Simulation summary

Formula & Symmetry & System & Method & Remark & Result & experiment \\
\hline
Pb2Bi2Te5 & P-3m1, #164 & - & rev-vdW-DF2 & - & electronic density of states near the Fermi level (within about 0.4 eV) 0.403 states/eV per atom & - \\
MgCd3Se2Te2 & Cmm2, #35 & - & PET-MAD-S 1.6 (machine-learned potential) & - & lowest optical phonon frequency at Γ (imaginary shown as negative) 38.03 cm-1 & - \\
SmLa2O4Cl & P4/mmm, #123 & - & DFT-PBEsol & - & E_f -3.20 eV/atom & - \\
Ag4Pt3 & Imm2, #44 & - & DFT-PBEsol & - & calculated band gap 0.00 eV & - \\
FeGeAl & I4mm, #107 & - & PET-OMat-S (machine-learned potential) & - & cell volume per atom 13.4 Å^3/atom & - \\
thortveitite-type magnesium pyroarsenate & - & - & DFT-r2SCAN & - & lattice constant a 6.530 angstrom; b 8.537 angstrom; c 4.783 angstrom; crystallographic density D_x 3.971 g/cc; ⟨d_NN⟩ 1.752 angstrom; conventional-cell β 103.2 ° & a = 6.567, b = 8.524, c = 4.739 Å (X-ray diffraction, on the paper's own axes), density 3.982 g/cm³ (thortveitite type, directly measured density) \\
Ti2NbSb & Ama2, #40 & -1.5% (001) biaxial strain & OFR2 & - & electronic density of states near the Fermi level (within about 0.2 eV) 1.283 states/eV per atom & - \\
IrCo3Ni & Imm2, #44 & - & DFT-r2SCAN & - & B_0 222 GPa & - \\
RuNiCu5Al & Pmm2 & - & SG4 & - & R(589 nm) 62.67 %; 589 nm refractive index 3.166; extinction coefficient κ (λ = 589 nm) 4.070; 193 nm refractive index 1.394; extinction coefficient κ (λ = 193 nm) 1.988 & - \\
OCl2 & I41/amd, #141 & pressure: 2 GPa & r2SCAN+D3(BJ) & - & calculated direct band gap 1.391 eV & - \\
CuIn4 & I41/a & - & PET-OMat-S (machine-learned potential) & - & E_f 0.03 eV/atom & - \\
Mn6CO2 & P-31m, #162 & pressure: 10 GPa & DFT-r2SCAN & doubtful & elastic tensor component C44 52.00 GPa; Hill-averaged Poisson ratio 0.336; longitudinal wave velocity of the polycrystalline aggregate 6.143 km s⁻¹; transverse sound velocity v_t of the polycrystalline aggregate 3.055 km s⁻¹; θ_D from elastic constants 462.6 K & - \\
aluminum phosphide & P63/mmc, #194 & - & WC & - & electronic density of states near the Fermi level (within about 0.2 eV) 0.166 states/eV per atom; average electron speed at the Fermi level 4.408 10⁵ m/s & - \\
PtCd15 & P-6m2, #187 & - & PET-OMAD-S (machine-learned potential) & - & lowest optical phonon frequency at Γ (imaginary shown as negative) 38.31 cm-1 & - \\
TaPt2Al2Ge & I4/mmm, #139 & - & WC & - & electronic density of states near the Fermi level (within about 0.4 eV) 0.411 states/eV per atom & - \\
Ni3Cu7 & C2/m, #12 & +1% (010) biaxial strain & DFT-PBEsol & - & cell volume per atom 11.1 Å^3/atom & - \\